First-principles data

NbWCN (P-6m2) by DFT-r2SCAN (remark: doubtful: it includes the strain energy of another functional's geometry) → formation energy from the elements -0.44 eV per atom
LiFe5F12 (Cmmm) by DFT-r2SCAN → highest spin moment of any atom 3.970 μB
AlN, +1.2% biaxial strain in the (0001) plane by PBE+D4 (remark: without LO-TO splitting) → highest optical phonon frequency at Γ 718 cm^-1; vs measured: AlN (F-43m): highest zone-centre phonon 646 cm⁻¹ (film, infrared spectroscopic ellipsometry)
stishovite (SiO2) (P4_2/mnm), at 9 GPa by HSE03 → calculated smallest direct gap 7.302 eV; vs measured: SiO2 (P42/mnm) at ambient pressure: optical gap 8.75 eV (single crystal, 290 K, optical absorption threshold)
ordered In0.5Ga0.5S0.5Se0.5 (P-6m2) by r2SCAN+D4 → calculated band gap 1.16 eV
WTiLi2O6 (R3), -2.4% uniaxial strain along [0001] by DFT-HSE06 → calculated band gap 4.17 eV
ordered Sn0.75Si0.25 (P-4m2) by MS2 → formation energy from the elements 0.14 eV per atom
MoReSe4 (P-6m2), at 3 GPa by PBE+D3(BJ) → atomic volume 18.5 A^3/atom
CuO (Fm-3m) by DFT-PBE → formation energy from the elements -0.38 eV per atom; vs measured: CuO (tenorite, C2/c): formation enthalpy -157.3 kJ/mol, or -0.8152 eV/atom (298 K)
ordered AlP0.25Sb0.75 (P-4m2), +3% shear strain between [001] and [110] by DFT-PBEsol (remark: without LO-TO splitting) → highest optical phonon frequency at Γ 376 cm^-1
SnHf3O8 (C2/c) by r2SCANh → calculated band gap 5.50 eV
SnHfO4 (Cmmm) by rSCAN → electron effective mass 0.36 m_e
NiCoGeSi (P2_1), +1.6% biaxial strain in the (001) plane by WC → atomic volume 11.8 A^3/atom
TaZrCSi (P4/mmm) by MACE-MPA-0 (machine-learned potential) → Voigt–Reuss–Hill shear modulus 99.47 GPa, aggregate Young's modulus Y (VRH) 250.0 GPa, stiffness matrix element C11 325.5 GPa, stiffness matrix element C12 186.2 GPa, stiffness matrix element C13 56.26 GPa, stiffness matrix element C33 313.9 GPa
MgSnSeTe (P-6m2), at 1 GPa by DFT-r2SCAN → calculated band gap 0.00 eV
InGaTe2 (I4/mcm), +3.6% biaxial strain in the (001) plane, other dimensions held by DFT-PBE → energy difference ΔE with respect to the unstrained lattice 10.17 meV per atom, average in-plane normal stress (+ tensile, − compressive) 1.309 GPa